Calculated properties

- Zr3PbO8 (space group P-43m): G0W0+BSE index of refraction n at a wavelength of 589 nm accounting for electron-hole attraction 2.514
- In2SnTe5 (space group P1): PET-MAD-S 1.6 (machine-learned potential) bulk modulus B_0 15 GPa
- 2H-silicon carbide (space group P6_3mc), under biaxial strain of -0.75% in the (11-20) plane: r²SCAN+rVV10 atomic volume 10 Å³ per atom; vs measured: unstrained SiC (P63mc): volume 10.34 Å³/atom (diffraction)
- In4Ga3As7 (space group R3m): PET-OMAD-S (machine-learned potential) elastic tensor component C44 24.80 GPa, polycrystalline Poisson's ratio ν (Hill average) 0.284, estimated Vickers hardness (empirical correlation) 4.304 GPa, aggregate compressional wave velocity V_P 4.157 km/s, v_t (polycrystal) 2.284 km/s, θ_D from the mean sound velocity 256.2 K
- MoSiGe (space group P3_212), under biaxial strain of +1.5% in the (0001) plane: rev-vdW-DF2 atomic volume 15 Å³ per atom
- AgCu2AuSn2 (space group I4mm), +5.4% shear strain between [110] and [001]: PET-OMat-S (machine-learned potential) (remark: doubtful: the result may have an error that comes from the set-up or the analysis; without LO-TO splitting) highest optical phonon frequency at Γ 168 1/cm
- B11 TiCu, [100], [001] shear strain component = +3%: HISS DOS within ~0.2 eV of E_F 0.399 states/eV per atom, average Fermi velocity 4.993 10⁵ m/s, E_strained − E_unstrained 2.985 meV atom⁻¹, shear stress σ_s 2.465 GPa
- ScHfNbO6 (space group P-31c): r²SCAN (remark: doubtful) electron effective mass m* 1.64 mₑ
- stannite-type Cu2CdGeTe4: GW (G0W0 from HSE06) calculated direct band gap 0.658 eV
- CaScP (space group P4/nmm): r²SCAN atomic volume 22 Å³ per atom
- Ca4Ta2O9 (space group P6_3/m): SevenNet-l3i5 (machine-learned potential) atomic volume 14 Å³ per atom
- VMoIrAu (space group Pmmm): HSE (remark: without LO-TO splitting) highest optical phonon frequency at Γ 223 1/cm